First-principles data

B1 AgBr, O_Br center, 1/16 substitution; DFT-r2SCAN (remark: doubtful); ΔE_sub 1.90 eV
La2NiS in Cmcm; DFT-HSE06; average DOS within approximately ±0.4 eV of the Fermi level 0.596 states/eV per atom
Li1 O1 Rb1(010) surface in #62, film thickness 8.7 Å; DFT-PBEsol; ionization potential 2.74 eV
S1 Sn1(100) surface in #87, film thickness 11.1 Å; MS0; calculated band gap 1.55 eV; vs experiment: bulk S1 Sn1 (alpha-S1 Sn1, orthorhombic Pnma): band gap 1.05 eV